Simulation summary

Q: What does PBE+D3 give for monoclinic La2SeO6 (#15) (remark: doubtful: it includes the strain energy of another functional's geometry)?
A: The formation enthalpy is -2.41 eV atom⁻¹.

Q: What does LDA give for the (11-20) trigonal In2ScAlAs4 surface (#156) (8.4 Å film) (remark: doubtful: it includes the strain energy of another functional's geometry)?
A: The E_surf is 0.67 J m⁻².

Q: What does SevenNet-0 (machine-learned potential) give for a gallium-on-platinum substitution in orthorhombic PtPdSi2 (#26) (1 in 8)?
A: The substitution energy is 1.43 eV.

Q: What does PBE give for the (11-20) rhombohedral ScAlN2 surface (#166) (6.1 Å film)?
A: The computed Eg (direct) is 1.653 eV.

Q: What does PBE give for a neutral carbon antisite on the nitrogen site in trigonal Ta6CN2 (#162) (27-atom cell, from the pure elements)?
A: The ΔEf is 0.89 eV.

Q: What does PBEsol give for an iron-on-molybdenum substitution in a sheet of TaMoS4 (25% Fe) (remark: doubtful)?
A: The DOS within ~0.4 eV of EF is 0.281 states/eV per atom.

Q: What does PET-OMat-S+D3(BJ) (machine-learned potential) give for monoclinic SnSSe (#8)?
A: The formation enthalpy is -0.45 eV atom⁻¹.

Task: estimate the PBE result for a neutral selenium antisite on the tellurium site in monoclinic Cd3SeTe2 (#5) (24-atom cell, from the pure elements) (remark: doubtful: it includes the strain energy of another functional's geometry).
Answer: ΔEf -0.51 eV

Task: estimate the PBE+D3(BJ) result for the (001) rock salt InAs surface (14.1 Å film) (remark: doubtful: it includes the strain energy of another functional's geometry).
Answer: E_surf 0.62 J m⁻²
As measured, InAs (F-43m) has a surface energy of 0.43 J/m² (single crystal, (110) face, indentation).

Q: What does rev-vdW-DF2 give for a freestanding sheet of trigonal HfSeTe (#156) (5 layers) (remark: doubtful)?
A: The work function is 5.05 eV.

Q: What does PET-OMat-S+D3(BJ) (machine-learned potential) give for triclinic Cd8ZnHg3S2Se10 (#1)?
A: The bulk modulus B0 is 51 GPa.

Task: estimate the PBEsol result for orthorhombic Ba2BiSbO4Cl2 (#38).
Answer: density 5.906 g/cm³, mean nearest-neighbor separation 2.436 angstrom, lattice parameter a 5.608 angstrom, b lattice parameter 5.830 angstrom, unit-cell edge length c 12.73 angstrom and mean Sb–neighbor distance (4 nearest neighbors) 2.087 angstrom

Task: estimate the r2SCAN result for a neutral vacancy on the selenium sublattice (site 1 of 3) in trigonal W2SSe3 (#156) (24-atom cell).
Answer: computed widest DOS gap near the Fermi level EF 0.666 eV and computed HOMO-LUMO gap 0.666 eV

Task: estimate the rev-vdW-DF2 result for a freestanding sheet of rhombohedral CaCl2 (#166) (3 layers).
Answer: computed band gap 5.32 eV
In the lab, bulk CaCl2 (Pnnm) shows a band gap of 10.5 eV (single crystal, XPS and quantum yield).

Q: What does PBEsol give for the (11-20) trigonal B2NP surface (#156) (5.8 Å film)?
A: The mean nearest-neighbor separation is 1.568 angstrom, the film thickness measured between the outermost atomic centers is 5.393 angstrom and the minimum interatomic distance is 1.444 angstrom.

Q: What does GFN1-xTB (tight binding) give for Sb substituting for Ge (site 2 of 2) in 4H-Ge (P63/mmc) (1 in 32)?
A: The computed HOMO-LUMO gap is 0.000 eV.

Task: estimate the HSE06 result for a phosphorus-on-selenium substitution in wurtzite CdSe (#186) (1 in 18) (remark: doubtful).
Answer: total spin magnetic moment of the cell 1 μB

Q: What does PET-OMAD-S (machine-learned potential) give for an arsenic-on-tellurium substitution (next to 4 Zn) in trigonal MgZn2Te3 (#156) (1 in 12)?
A: The substitution energy is 1.06 eV.

Task: estimate the PBE result for the (001) tetragonal WRuO4 surface (#113) (5.7 Å film).
Answer: computed Eg (direct) 0.528 eV

Q: What does rev-vdW-DF2 give for the (110) ZnSe surface (6.0 Å film)?
A: The ionisation energy is 5.80 eV.
In the lab, it shows an ionisation energy of 6.82 eV ((110) face).

Q: What does PBEsol give for a thin film exposing the (110) face of RuZr (about 11 Å thick, with Co for the outermost Ru)?
A: The work function is 3.96 eV.

Q: What does PBE give for monoclinic Ba2PbZn3O6 (#5)?
A: The V/N is 17.1 Å^3/atom.

Q: What does PBEsol give for the (010) orthorhombic CoNiGeSi surface (#26) (11.6 Å film)?
A: The DOS within ~0.2 eV of EF is 0.364 states/eV per atom.

Q: What does SevenNet-0 (machine-learned potential) give for Pd substituting for Cu in Cu (Fm-3m) (1 in 27)?
A: The substitution energy is -0.34 eV.

Q: What does PBE+D3(BJ) give for a freestanding sheet of monoclinic ScNbS4 (#10) (3 layers)?
A: The work function is 6.10 eV.

Task: estimate the PET-OMat-S (machine-learned potential) result for rock-salt LiCl (Fm-3m).
Answer: Voigt–Reuss–Hill shear modulus 20.50 GPa, E_VRH 50.71 GPa, second-order elastic constant C11 51.39 GPa, second-order elastic constant C12 22.44 GPa, second-order elastic constant C44 25.89 GPa and polycrystalline Poisson's ratio ν (Hill average) 0.237
When it is measured, the shear modulus is 19.26 GPa (rock salt, 295 K, Hill average of measured single-crystal constants, ultrasonic pulse), the Young's modulus is 47.97 GPa (NaCl structure, polycrystal, 298 K, Voigt-Reuss-Hill average of single-crystal constants, from single-crystal elastic constants), the C11 is 49.4 GPa (single crystal, 300 K), the C12 is 23.8 GPa, the C44 is 24.95 GPa (single crystal, 295 K) and the Poisson's ratio is 0.248 (NaCl structure, polycrystal, 298 K, Voigt-Reuss-Hill average of single-crystal constants, from single-crystal elastic constants).

Task: estimate the PBEsol result for a freestanding sheet of GeCrTe3.
Answer: maximum site-projected spin moment 2.917 μB

Task: estimate the PET-OMat-S (machine-learned potential) result for the (11-20) hexagonal MgBC surface (#187) (7.1 Å film).
Answer: E_surf 1.40 J m⁻²

Q: What does HSE06 give for tetragonal Li2FeTe2 (#115) (remark: not the ground state)?
A: The maximum site-projected spin moment is 3.593 μB.

Q: What does PET-OMat-S (machine-learned potential) give for a zinc-on-aluminum substitution in tetragonal CoCuAl2 (#123) (1 in 16)?
A: The substitution energy is 0.65 eV.

Task: estimate the vdW-DF-cx result for the (11-20) hexagonal KCaCO3F surface (#187) (5.2 Å film).
Answer: E_surf 0.62 J m⁻²

Q: What does PBE give for the (001) cubic MnTe2 surface (#227) (5.5 Å film)?
A: The E_surf is 0.32 J m⁻².